SiSe2 [Ibam]
functional: rev-vdW-DF2
remark: doubtful: it relaxed to a cell whose proportions differ from the given one's by over 8%
volume: 27.7 Å³ per atom
expt.: volume = 28.28 Å³/atom (diffraction)

VPd2 [Immm], biaxially strained by +1% in the (010) plane
functional: DFT-PBEsol
volume: 13.9 Å³ per atom
expt.: unstrained VPd2 (Immm): volume = 14.18 Å³/atom (diffraction)

Ga3AlSe2S2 [P3m1], -1.2% uniaxial deformation along [1-100]
functional: HSE06+D3
volume: 23.4 Å³ per atom

In3Ga2P2As3 [Imm2], biaxially strained by -2.4% in the (010) plane
functional: DFT-PBEsol
volume: 24.0 Å³ per atom

Ta2Nb2MoP5 [P-6m2], P-6m2 order with 20% unlike pairs
functional: DFT-r2SCAN
volume: 15.6 Å³ per atom

La2AsN [P4/mmm], -1.2% uniaxial deformation along [110]
functional: r2SCAN+D3(BJ)
volume: 24.2 Å³ per atom

Hf6CoGa2 [P-62m], external pressure of 8 GPa
functional: DFT (LDA)
volume: 17.0 Å³ per atom

Sc5FeAg4 [P4/mmm]
functional: DFT-PBEsol
volume: 18.3 Å³ per atom

BaNbS3 [Pm-3m], +1% biaxial strain in the (001) plane
functional: r2SCAN+SOC
volume: 23.5 Å³ per atom

TaAg [Cmme]
functional: DFT-PBEsol
volume: 17.1 Å³ per atom

Cs2HfF6 [Fm-3m]
functional: DFT-PBEsol
volume: 21.5 Å³ per atom
expt.: Cs2HfF6 (P-3m1): volume = 19.65 Å³/atom (diffraction)

LaNiO2 [P4/mmm]
functional: MACE-MPA-0 (machine-learned potential)
volume: 13.3 Å³ per atom

Pb3CdTe4 [Amm2]
functional: r2SCAN+rVV10
volume: 33.0 Å³ per atom

K2PdF6 [Fm-3m]
functional: DFT-HSE06
volume: 16.3 Å³ per atom
expt.: K2PdF6 (P-3m1): volume = 14.68 Å³/atom (diffraction)

RuCuCo2Al4 [I4/mmm]
functional: DFT-HSE06
volume: 12.1 Å³ per atom

CaLa2MnO6 [R-3]
functional: DFT-PBEsol
volume: 12.8 Å³ per atom

Al2TaPO8 [Cmmm], external pressure of 6 GPa
functional: DFT-HSE06
volume: 8.9 Å³ per atom

Mg4SnSiO8 [P3m1]
functional: SevenNet-l3i5+D3(BJ) (machine-learned potential)
volume: 11.3 Å³ per atom

InAl2Sb3 [Imm2]
functional: DFT (LDA)
volume: 30.0 Å³ per atom

Sr2CuZn2Sb3 [P63/mmc], external pressure of 0.5 GPa
functional: DFT-r2SCAN
volume: 26.6 Å³ per atom

Fe2Co5Ni5 [C2/m], biaxially strained by +0.5% in the (010) plane
functional: PET-OMat-S (machine-learned potential)
volume: 11.0 Å³ per atom

BiTe [P63/mmc]
functional: DFT-PBEsol
volume: 31.7 Å³ per atom
expt.: BiTe (P-3m1): volume = 33.89 Å³/atom (diffraction)

Fe4CoRh [F-43m]
functional: DFT-HSE06
volume: 13.0 Å³ per atom

Ge8SiC7 [P3m1]
functional: r2SCAN+rVV10
volume: 13.6 Å³ per atom

PbMgAsO4F [C2/c]
functional: DFT-HSE06
volume: 13.4 Å³ per atom

C4H10F4SnS2 [P21/c]
functional: HSE06+D3
volume: 10.8 Å³ per atom

In2PSb [Pmc21]
functional: DFT-r2SCAN
volume: 30.1 Å³ per atom

CsIBr6 [P-1], P-1 starting geometry
functional: SevenNet-0+D3(BJ) (machine-learned potential)
volume: 38.2 Å³ per atom

CrMoAs2 [Pmc21], external pressure of 12 GPa
functional: DFT-PBEsol
volume: 13.9 Å³ per atom

Ca3SeO6 [R-3]
functional: DFT-r2SCAN
volume: 12.3 Å³ per atom

C18H12AgS12 [P-1]
functional: rVV10
volume: 12.9 Å³ per atom

Zr3TiO8 [P-43m], biaxially strained by -2.4% in the (001) plane
functional: DFT-r2SCAN
volume: 10.6 Å³ per atom